Simulation summary

| crystal | symmetry | case | functional | remark | CBM depth below vacuum [eV] | experiment |
|---|---|---|---|---|---|---|
| Ge2SSe | - | sheet | GGA-PBEsol | - | 3.3 | - |
| MgH<sub>4</sub>ZnO<sub>4</sub> | - | atomically thin sheet | rSCAN | - | 1.1 | - |
| Al2O3 | R3m | (11-20) surface, 7.5 Å film | HSE | - | 2.8 | Al2O3 (phase not stated): electron affinity 1 eV |
| α-tin(II) oxide | - | atomically thin sheet, 5L | PBE+D3(BJ) | - | 4.0 | SnO (P4/nmm): electron affinity 3.8 eV (printed film about 4 nm thick, UPS) |
| Janus PtSSe | P3m1 | atomically thin sheet, 2L | PBE+D3(BJ) | doubtful | 4.2 | - |
| SiGeO<sub>4</sub>(010) surface | Cmmm | film 12.4 angstroms in thickness | LAK | - | 5.4 | - |
| Mg<sub>2</sub>Zn<sub>2</sub>Br<sub>7</sub>Cl | - | atomically thin sheet | HSE03 | - | 3.0 | - |
| RbTlO(100) surface | P4/nmm | film 5.1 angstroms in thickness | GGA-PBE | - | 2.3 | - |
| rutile (titanium(IV) oxide) | - | (110) surface, film 9.7 angstroms in thickness | PBEsol+U | - | 5.6 | TiO2 (rutile, P42/mnm): electron affinity 4 eV (single crystal, derived from Au barrier height, assuming effective mass 9 m0, Au Schottky barrier) |
| m-zirconium(IV) oxide(010) surface | - | film 10.5 angstroms in thickness | GGA-PBE | - | 1.7 | ZrO2 (phase not stated): electron affinity 2.4 eV |
| MgHgTe2 | R3m | (11-20) surface, 9.2 Å film | rVV10 | - | 4.2 | - |
| Pb3Sn2S4Se | R3m | (11-20) surface, 6.4 Å film | WC | - | 3.8 | - |
| Sb<sub>3</sub>GaSe<sub>4</sub>Te<sub>2</sub> | - | atomically thin sheet | TPSS | doubtful | 4.6 | - |
| WMoS3Se | Cm | sheet, 1 layer | HSE | doubtful | 3.5 | - |
| zinc-blende gallium monoarsenide(110) surface | F-43m | film 22.0 angstroms in thickness | GGA-PBEsol | - | 4.2 | electron affinity 4.07 eV (single crystal, (110) face, photoelectric threshold minus gap) |
| α-trilithium nitride(10-10) surface | - | film 15.6 angstroms in thickness | HSE06@PBE | - | 1.7 | - |
| In<sub>3</sub>AlP<sub>4</sub>(11-20) surface | P3m1 | film 4.1 angstroms in thickness | HSE06@PBE | - | 3.4 | - |
| InGaS<sub>2</sub> | P3m1 | atomically thin sheet, 2L | LDA | - | 4.9 | - |
| Pb2SSe | R-3m | (11-20) surface, 10.6 Å film | HSE | - | 4.2 | - |
| CrSBr (chromium thiobromide) | Pmmn | atomically thin sheet, 2L | rVV10 | - | 5.5 | - |
| PbZnO<sub>2</sub> | P4mm | atomically thin sheet, 3L | r²SCAN | doubtful | 3.5 | - |
| SiH | P-3m1 | atomically thin sheet, 1L | HSE06@PBE | - | 2.6 | - |
| 2H-gallium(III) antimonide(10-10) surface | - | film 3.7 angstroms in thickness | HSE | - | 3.5 | GaSb (zinc blende, F-43m): electron affinity 4.06 eV |
| Cd<sub>2</sub>SiO<sub>4</sub> (cadmium orthosilicate) | Pbam | (010) surface, film 4.9 angstroms in thickness | PBEsol+D3 | - | 4.4 | - |
| SnO<sub>2</sub> (tin(IV) oxide) | P3<sub>2</sub>21 | (0001) surface, film 6.4 angstroms in thickness | PBE+D3 | - | 6.5 | SnO2 (P42/mnm): electron affinity 4.8 eV |
| alpha-germanium(II) selenide | - | atomically thin sheet, 1L | LDA | - | 3.6 | GeSe (Pnma): electron affinity 4.27 eV (ionisation energy less the band gap) |
| Al<sub>2</sub>PAs(11-20) surface | P3m1 | film 6.0 angstroms in thickness | GGA-PBE | - | 4.5 | - |
| InGaAlAs3 | P3m1 | (11-20) surface, 4.2 Å film | revPBE+D3(BJ) | - | 3.5 | - |
| HfO<sub>2</sub> (hafnium(IV) oxide) | Pca2<sub>1</sub> | (100) surface, film 10.5 angstroms in thickness | HSE06@PBE | - | 2.4 | HfO2 (phase not stated): electron affinity 2.5 eV |
| wurtzite aluminium nitride(10-10) surface | - | film 10.8 angstroms in thickness | PW91 | - | 3.1 | AlN (P63mc): electron affinity 1.9 eV |
| Hf<sub>3</sub>S<sub>4</sub>Se<sub>2</sub> | - | neutral antisite selenium on the sulfur sublattice (site 2 of 4) in a sheet, periodic cell with 27 atoms | GGA-PBE | - | 5.0 | - |
| hexagonal Rb3Sb | P63/mmc | (0001) surface, 22.3 Å film | HSE06@PBE | - | 1.8 | Rb3Sb (cubic): electron affinity 1.2 eV (p-type) |